First-principles data

We ran r2SCAN+rVV10 on GaBi2Te(310) in P4/mmm (remark: perhaps lowered by a distortion) and found that its surface energy is 0.33 J/m².

When Ag5Ga2(11-3) in C2/c is calculated with DFT-r2SCAN, the work function is 4.39 eV.

When ZrTaN in P4/nmm is calculated with DFT-r2SCAN, the density is 10.96 g/cm³, the energy above competing phases is 33 meV/atom, the cohesive energy is 7.39 eV/atom and the states at Fermi level is 0.47 per eV per atom.

We ran r2SCAN+rVV10 on OsCd3In8Sn4As16 in I-4m2 and found that its formation energy is -0.19 eV per atom.

In experiments on Ga0.5Al1.5O3 (alloy, R-3c), the band gap is 7.88 eV (film, XPS energy-loss onset). We ran DFT-HSE06 on ordered Ga0.5Al1.5O3 in R-3 and found that its theoretical least direct gap is 6.94 eV and its theoretical band gap with spin-orbit coupling is 6.89 eV.

We ran DFT-r2SCAN on Cu3AlSe4 in I-42m and found that its formation energy is -0.48 eV per atom.

We ran r2SCAN+rVV10 on Pb8Sn7IrTe16(11-1) in Cm and found that its surface energy is 0.42 J/m².

When Ti5Ge(131) in Cmmm is calculated with DFT-r2SCAN, the surface energy is 1.87 J/m².